DFT results

delafossite AgInO2 (R-3m), on the r2SCAN structure
functional: G0W0@r2SCAN, plus r2SCAN's shift by spin-orbit coupling
calculated band gap: 1.83 eV
experiment: band gap = 2.05 eV (3-layer polytype, powder, diffuse reflectance)

Li2ZrF6 (P-31m)
functional: PBE+D3
calculated band gap: 6.79 eV

orthoferrite SmFeO3 (Pnma), on the r2SCAN+U structure
functional: CAM-B3LYP
remark: 4f levels left out
calculated band gap: 6.71 eV
experiment: optical gap = 2.06 eV

lead germanate (Pb5Ge3O11) (P3, #143)
functional: B3LYP
calculated band gap: 4.15 eV
experiment: band gap = 3.2 eV (single crystal, approximate)